[PET-OMAD-S (machine-learned potential)] TlCaSbCl₆ in P312, trigonal: cell volume per atom = 31.6 Å^3/atom
[BEEF-vdW] Mo₃TiS₆Te₂ in P3m1, trigonal: cell volume per atom = 21.2 Å^3/atom
[SevenNet-0 (machine-learned potential)] Al₄Cr₅Si in P4/mmm, tetragonal: cell volume per atom = 12.9 Å^3/atom
[PET-MAD-S 1.6 (machine-learned potential)] Ca3Mg3La4 in P2/m (remark: doubtful: the cells may differ in a second way, such as a distortion that only some of them made, so their differences needn't come from the stated change): cell volume per atom = 33.8 Å^3/atom
[hybrid DFT (HSE06)] BiMn₂ in P4/nmm, tetragonal (remark: not the ground state): cell volume per atom = 22.3 Å^3/atom
[HISS] SnGaMn in I4mm, tetragonal, (001)-plane biaxial strain: +0.5%: cell volume per atom = 20.5 Å^3/atom
[DFT-PBEsol] BaSi6N8O in Imm2, -3.6% biaxial strain in the (001) plane: cell volume per atom = 11.3 Å^3/atom
[DFT-PBEsol] GeSiCSn in P3m1, trigonal: cell volume per atom = 18.3 Å^3/atom
[r²SCAN+D3(BJ)] Te₂Se in P6₃mc, hexagonal, at 6 gigapascals: cell volume per atom = 26.6 Å^3/atom
[r²SCAN+rVV10] Al₂ZnW in I-4m2, tetragonal: cell volume per atom = 14.4 Å^3/atom
[optB88-vdW] SnGeSiO₆ in P312, trigonal: cell volume per atom = 9.9 Å^3/atom
[DFT (r2SCAN)] La₂AsTe in C2/m, monoclinic: cell volume per atom = 32.0 Å^3/atom
[DFT (r2SCAN)] SnZnSeTe in Pm: cell volume per atom = 30.9 Å^3/atom
[rigid-ion Morse (force field)] antifluorite lithia: cell volume per atom = 8.2 Å^3/atom [measured: volume 8.22 Å³/atom (diffraction)]
[rVV10] TiTeSe₄ in C2/m, monoclinic: cell volume per atom = 25.8 Å^3/atom
[hybrid DFT (HSE06)] Ca₂BaSb₂ in P-3m1, trigonal: cell volume per atom = 39.1 Å^3/atom
[DFT-PBEsol] SrCaSTe in R3m, rhombohedral: cell volume per atom = 28.7 Å^3/atom
[SOGGA] AgRh₂Y₃ in P4/mmm, tetragonal, (001)-plane biaxial strain: +1.5%: cell volume per atom = 20.6 Å^3/atom
[r²SCAN+SOC] In₂AlGa₂Sb₅ in R3m, rhombohedral: cell volume per atom = 31.5 Å^3/atom
[DFT-PBEsol] magnesium indium telluride in I4/m, tetragonal: cell volume per atom = 33.8 Å^3/atom
[PET-OMAD-S (machine-learned potential)] CuZn₃ in Pmmm, orthorhombic: cell volume per atom = 13.0 Å^3/atom
[DFT-PBEsol] LiGeP in P3m1, trigonal: cell volume per atom = 18.6 Å^3/atom
[SCAN] SnPd in P6₃/mmc, hexagonal: cell volume per atom = 19.9 Å^3/atom [measured: SnPd (Pnma): volume 18.74 Å³/atom (diffraction)]
[DFT (r2SCAN)] Lu₂CN₂O₂ in P-3m1, trigonal: cell volume per atom = 13.1 Å^3/atom
[rev-vdW-DF2] TlYSe₃ in R3m, rhombohedral: cell volume per atom = 29.2 Å^3/atom
[DFT (r2SCAN)] CuSr₂LiO₄ in P4/mmm, tetragonal: cell volume per atom = 13.1 Å^3/atom
[DFT-PBEsol] Au₂IrAg₃ in P4/mmm, tetragonal: cell volume per atom = 16.2 Å^3/atom
[DFT (r2SCAN)] ZnCdSe₂ in R3m, rhombohedral: cell volume per atom = 25.7 Å^3/atom
[optPBE-vdW] Ga₂Cu₂GeO₆ in C2/m, monoclinic, at 9 gigapascals: cell volume per atom = 11.5 Å^3/atom
[LAK] Ni₂HfLaGe₂ in P-3m1, trigonal: cell volume per atom = 18.9 Å^3/atom
[PET-OMAD-S (machine-learned potential)] PtSr₂Ge in Amm2, orthorhombic: cell volume per atom = 27.5 Å^3/atom
[PET-OMAD-S (machine-learned potential)] silver gallium diselenide in Pmn2₁, orthorhombic: cell volume per atom = 24.7 Å^3/atom [measured: AgGaSe2 (I-42d): volume 24.42 Å³/atom (diffraction)]